Simulation summary

YBCO (Ba2YCu3O7); SCAN (remark: the same as without the splitting, since it is a metal in SCAN); highest phonon at Γ with LO-TO splitting 581 cm⁻¹
K3CdB5O10 (space group P2_1/c, No. 14), on the r2SCAN structure; G₀W₀@PBE; computed band gap 6.8 eV
LiSn2As2 (space group R-3m, No. 166); DFT-PBEsol; energy of formation -0.3 eV/atom
inverse spinel nickel ferrite (space group Imma, No. 74); DFT (LDA) (remark: without LO-TO splitting); top optical phonon 652 cm-1; vs expt.: NiFe2O4 (alloy, Fd-3m): highest zone-centre phonon = 705 cm⁻¹ (295 K, polarized Raman)
NbCo3 (space group P63mc); revPBE+D3; volume 12 Å³/atom
alpha-manganese sulfide (space group Fm-3m, No. 225); HSEsol; spin moment of Mn 4.38 μB; vs expt.: ordered moment = 5 μB (α, for Mn, low temperature, neutron diffraction)
strontium lithium nitridoaluminate (space group P-1, No. 2); vdW-DF-cx; volume 12 Å³/atom
Zr2Ag (space group I4/mmm, No. 139); optB86b-vdW; lattice constant a 3.232 Å; lattice constant c 12.020 Å; vs expt.: a = 3.246, c = 12.004 Å (MoSi2 type)
B2 RuGa (space group Pm-3m); optB88-vdW; volume 14 Å³/atom; vs expt.: volume = 13.64 Å³/atom (diffraction)
copper iron sulfide (space group I-42d, No. 122); BLYP (remark: in its own antiferromagnetic order); net moment 0.0 μB/atom
α-potassium bifluoride; vdW-DF3-opt2; volume 13 Å³/atom; vs expt.: volume = 13.68 Å³/atom (diffraction)
θ-Fe4Al13 (space group C2/m); DFT-r2SCAN; spin moment of Fe 1.00 μB